{"formula": "alpha-B", "sg": "R-3m", "xc": "r²SCAN", "remark": "doubtful", "electron effective mass [m_e]": 0.74, "experimental value": "B (β-rhombohedral, R-3m): electron mass = 4.5 m_e"}
{"formula": "Ge5C3", "sg": "P-43m", "xc": "PBE", "isotropic shear modulus μ (Hill approximation) [GPa]": 94.00, "VRH Young's modulus [GPa]": 225.3, "single-crystal elastic constant C11 [GPa]": 219.8, "single-crystal elastic constant C12 [GPa]": 76.80, "single-crystal elastic constant C44 [GPa]": 112.9, "Poisson's ratio (Voigt–Reuss–Hill average)": 0.198}
{"formula": "tantalum(IV) carbide (TaC)", "sg": "P6_3/mmc", "xc": "PBEsol", "density of states within about 0.2 eV of the Fermi energy [states/eV per atom]": 0.418, "mean carrier speed at the Fermi energy [10⁵ m/s]": 6.528}
{"formula": "Ca2WTeO8", "sg": "I-4", "case": "-2% biaxial strain parallel to (100)", "xc": "MACE-MPA-0 (machine-learned potential)", "strain energy [meV/atom]": 1.996, "mean in-plane stress σ∥ (positive = tensile) [GPa]": -0.571}
{"formula": "Li3Ag3Sn2", "sg": "R3m", "case": "+1% uniaxial strain along [1-100]", "xc": "PBE", "atomic volume [Å^3/atom]": 18.2}
{"formula": "Ge5Si9", "sg": "R3m", "case": "-0.5% biaxial strain in the (10-10) plane", "xc": "Tersoff (force field)", "strain energy [meV/atom]": 0.595, "mean in-plane stress σ∥ (positive = tensile) [GPa]": -0.932}
{"formula": "InAlO3", "sg": "P63/mmc", "xc": "PBEsol", "E_form [eV/atom]": -2.38}
{"formula": "Zr2Mn3P3", "sg": "Ama2", "xc": "PBE", "highest spin moment of any atom [μ_B]": 2.810}
{"formula": "B2NAs", "sg": "C2/m", "xc": "vdW-DF-C09", "density of states within about 0.2 eV of the Fermi energy [states/eV per atom]": 0.149}
{"formula": "Sc2AlN3", "sg": "P-3m1", "xc": "PBEsol", "atomic volume [Å^3/atom]": 10.2}
{"formula": "alpha-titanium", "sg": "P6_3/mmc", "case": "pressure: 2 GPa", "xc": "optB88-vdW", "calculated bandgap [eV]": 0.00, "experimental value": "Ti (P63/mmc) at ambient pressure: band gap = 0 eV (a metal, no gap)"}
{"formula": "ordered CdS0.5Se0.5", "sg": "P3m1", "case": "pressure: 2 GPa", "xc": "PBEsol", "length of lattice vector a [Å]": 4.169, "unit-cell parameter c [Å]": 6.812, "theoretical density [g/cm³]": 5.439, "average nearest-neighbour interatomic distance [Å]": 2.527, "distance from selenium to the closest atom in its first coordination shell [Å]": 2.587, "longest Se–neighbour distance in the first coordination sphere [Å]": 2.613}
{"formula": "indium metal (In)", "sg": "P6_3/mmc", "xc": "r²SCAN", "atomic volume [Å^3/atom]": 26.3, "experimental value": "In (I4/mmm): volume = 26.02 Å³/atom (diffraction)"}
{"formula": "α-manganese monotelluride", "case": "under uniaxial strain of +0.5% in the [1-100] direction", "xc": "MACE-MPA-0 (machine-learned potential)", "atomic volume [Å^3/atom]": 23.9, "experimental value": "unstrained MnTe (P63/mmc): volume = 26.62 Å³/atom (diffraction)"}
{"formula": "Al4Te2SeS", "sg": "P3m1", "case": "pressure: 8 GPa", "xc": "PBE+D3(BJ)", "remark": "without LO-TO splitting", "maximum zone-center phonon frequency (no LO-TO splitting) [cm^-1]": 508}
{"formula": "nickel (Ni)", "sg": "Fm-3m", "case": "FM spin arrangement", "xc": "AM05", "density of states within about 0.4 eV of the Fermi energy [states/eV per atom]": 1.519, "spin polarisation near the Fermi level [%]": -67.89, "highest spin moment of any atom [μ_B]": 0.689, "experimental value": "Ni (Fm-3m): ordered moment = 0.62 μB (for Ni, neutron scattering)"}